Computed values

Compound	Symmetry	Case	measured	Method	Remark	Result
InGaTe2 (11-20)	R-3m, No. 166	t_film = 8.3 Å	-	DFT (LDA)	-	surface energy 0.39 J/m²
B2AsSb	R3m, No. 160	-	-	DFT-r2SCAN	-	computed smallest direct gap 1.597 eV
Zn3CdO4	Pm-3m, No. 221	-	-	optB88-vdW	-	bulk modulus 169 GPa
Ga2AlAsSb2	Cm, No. 8	-	-	MACE-MPA-0 (machine-learned potential)	-	bulk modulus 53 GPa
TaSnS2	P63/mmc	-	a = 3.28 Å (powder, X-ray diffraction)	DFT-r2SCAN	-	lattice constant a 3.329 Å; lattice constant c 17.56 Å
MgSnN2	P-6m2, No. 187	neutral point defect Li_i, 32-atom supercell	-	DFT-PBEsol	-	density of states within about 0.4 eV of the Fermi level 0.046 states/eV per atom
Cu	-	-	volume = 11.81 Å³/atom (diffraction)	PET-OMAD-S (machine-learned potential)	-	volume 11.3 Å³ per atom
Mo4Se3STe4	-	freestanding sheet	-	PET-OMat-S (machine-learned potential)	-	mean in-plane Young's modulus of the sheet 82.03 N/m
fcc Sn (1 1 1)	-	t_film = 8.2 Å	Sn (I41/amd): mean surface energy = 0.673 J/m² (at melting point, in vacuum, zero creep)	DFT-PBEsol	-	surface energy 0.41 J/m²
Si2C	Imm2	-	-	DFT-PBEsol	doubtful: it includes the strain energy of another functional's geometry	formation energy 0.08 eV per atom
SrAgAs	P63/mmc, No. 194	neutral point defect H_i, 24-site supercell, all Δμ = 0 relative to the elemental phases	-	BLYP	doubtful: it includes the strain energy of another functional's geometry	formation energy 0.94 eV
21R-SiC	-	point defect Al_Si (site 7 of 7), 4.76% Al-doped	-	DFT-PBEsol	-	lattice constant a 3.085 Å; lattice constant c 53.03 Å; mean distance from the doped site to its 4 nearest neighbours 1.983 Å; change in volume per atom 0.778 %
SnGeS4	I-4, No. 82	point defect Sb_Ge, on 1 of 5 sublattice sites	-	RPBE	-	computed widest gap near the Fermi level 1.182 eV; computed gap between filled and empty levels 0.289 eV
wurtzite HgSe (11-20)	P63mc, No. 186	t_film = 4.4 Å	-	DFT-PBE	-	electron affinity 4.14 eV
Cd2SeTe	P3m1, No. 156	point defect Bi_Te, on 1 of 9 sublattice sites	-	PBE+D3(BJ)	-	computed gap between filled and empty levels 0.000 eV
MnP-type NiSi	Pnma	(001) surface, 5.6 Å film	-	DFT-PBE	-	mean distance to the nearest neighbour 2.259 Å; distance between the film's outermost nuclei 4.239 Å; shortest distance between two atoms 2.243 Å
Pt2Li3AgH4	C2, No. 5	-	-	PET-OMat-S (machine-learned potential)	doubtful	shear modulus (Hill average) 20.38 GPa; Young's modulus (Hill average) 54.33 GPa; highest zone-centre vibration of the computed cell 1910 cm⁻¹; Poisson's ratio (Hill average) 0.333; longitudinal speed of sound in a polycrystal 3.151 km/s; transverse speed of sound in a polycrystal 1.578 km/s
rutile SnO2	P42/mnm	neutral O vacancy, 24-atom cell	SnO2 (P42/mnm): band gap = 3.7 eV (n-type)	HSE03	-	computed widest gap near the Fermi level 1.680 eV; computed gap between filled and empty levels 1.680 eV
MgCdZn2S4	P3m1, No. 156	neutral point defect Va_S (next to 1 Cd and 3 Zn), 32-site supercell, all Δμ = 0 relative to the elemental phases	-	DFT-PBE	-	formation energy 3.11 eV
LuBi2O4Cl	P4/mmm, No. 123	point defect Se_Cl, on 1 of 4 sublattice sites	-	DFT-PBE	doubtful	net spin moment of the cell 0.853 μB; largest spin moment on one atom 0.266 μB
KAlF4 (1 0 0)	I-4m2, No. 119	t_film = 11.0 Å	-	HSE06@PBE	-	ionization potential 10.68 eV
InGa2Sb3	P3m1, No. 156	neutral point defect Va_Sb (next to 1 Ga and 3 In), 24-atom supercell	-	PBE+D3(BJ)	doubtful: the moment doesn't fit the electron count, so bands are partly filled on this k-mesh	net spin moment of the cell 0.610 μB; largest spin moment on one atom 0.053 μB
PtSi4	P4/nbm, No. 125	-	-	DFT-PBE	-	density of states within about 0.4 eV of the Fermi level 0.331 states/eV per atom
AlAs	-	slab cut parallel to the (110) plane, t ≈ 14 Å, outermost As atoms replaced with Sb	-	PBE0@PBE	-	ionization potential 5.45 eV